DFT results

lanthanum silver oxysulfide (LaAgOS) [No. 129], (100) surface plane, film thickness 4.1 Å by PBE+D3(BJ) -> electron affinity 3.3 eV
monoclinic indium monoselenide [No. 12], two-dimensional (2D) nanosheet, 3L by PBEsol+D3 -> electron affinity 4.2 eV [observed: InSe (layered, R3m): electron affinity = 4.45 eV (few layers)]